Computed values

GGA-PBEsol predicts that orthorhombic La2Pt3Si (Pmm2) has a bulk modulus B of 114 GPa.
GGA-PBEsol gives tetragonal IrRh2Zn (I4/mmm) (remark: without LO-TO splitting) a highest phonon wavenumber at q = 0 (without LO–TO splitting) of 245 1/cm.
HSE gives tetragonal Rb2MgSiS4 (I-42m) a theoretical energy gap of 4.65 eV.
r²SCAN predicts that rhombohedral SnGe3S2Se2 (R3m) (at a pressure of 1.5 GPa) has a minimum optical phonon frequency ω_min at the Γ point (imaginary modes negative) of 48.63 1/cm.
r²SCAN gives SrZn2F6 (C2/m) a d_min(Zn–first shell) of 1.959 Å and a maximum first-shell bond length around zinc of 2.122 Å.
GGA-PBEsol predicts that cubic tribarium silicate (P-43m) has a bulk modulus B of 82 GPa.
HSE12s predicts that L12 Ni3Fe (Pm-3m) (+2.4% biaxial strain in the (001) plane) has a volume of 11.8 Å^3/atom. In experiments on unstrained Ni3Fe (Pm-3m), the volume is 11.14 Å³/atom (diffraction).
GGA-PBEsol gives tetragonal Ga2GeSe (I-42d) (remark: without LO-TO splitting) a highest phonon wavenumber at q = 0 (without LO–TO splitting) of 289 1/cm.
vdW-DF-cx gives trigonal BaMg2S3 (P-3m1) a hole effective mass m_h* harmonically averaged over directions of 0.435 m₀.
PET-OMat-S (machine-learned potential) gives orthorhombic VWMo2Si8 (Pmmm) (remark: without LO-TO splitting) a highest phonon wavenumber at q = 0 (without LO–TO splitting) of 444 1/cm.
r²SCAN+rVV10+SOC predicts that trigonal Hg3Sb2AsP3 (P31m) has a theoretical energy gap of 0.00 eV.
LAK gives tetragonal NbMoPd (P4/nmm) ((001) in-plane biaxial strain of +2%) a density of electronic states g(E) within roughly 0.2 eV on either side of the Fermi level of 0.632 states/eV per atom.
MACE-MPA-0 (machine-learned potential) predicts that tetragonal LaAu2Zn2B (P4/mmm) has a volume of 18.4 Å^3/atom.
GFN1-xTB (tight binding) gives Ga3BP4 (P-4m2) (+2.25% biaxial strain in the (001) plane) a strain energy per atom of 7.817 meV per atom and a mean in-plane stress σ_∥ (positive = tensile) of 2.732 GPa.
LDA gives cubic NbPtCuAl (F-43m) a formation energy per atom of -0.43 eV/atom.
r²SCAN predicts that cubic Ni2GaAl (Fm-3m) has a crystallographic density D_x of 7.531 g/cm3, an avg. NN distance r_NN of 2.484 Å, a lattice constant a of 5.737 Å and a mean distance d_avg of the 8 nearest atoms from the Ni site of 2.484 Å.